DFT results

mBEEF predicts that FeB-type titanium monoboride has a density of states within about 0.2 eV of the Fermi energy of 0.467 states/eV per atom.

DFT-PBEsol predicts that Co7Ni2 (space group P-31m, trigonal) has a lowest Γ-point phonon frequency excluding acoustic modes (imaginary reported as negative) of 133.2 cm^-1.

In experiments on unstrained C6H8N2O2 (P21/c), the volume is 8.64 Å³/atom (173 K, diffraction). rVV10 predicts that C6H8N2O2 (space group P21/c, monoclinic) (biaxial ε_∥ = +2.4%, (001) plane) has an atomic volume of 8.7 Å^3/atom.

DFT-r2SCAN predicts that K2AgAuSe2 (space group C2/m) (remark: doubtful: the result may have an error that comes from the set-up or the analysis) has a conduction-band effective mass of 0.65 mₑ.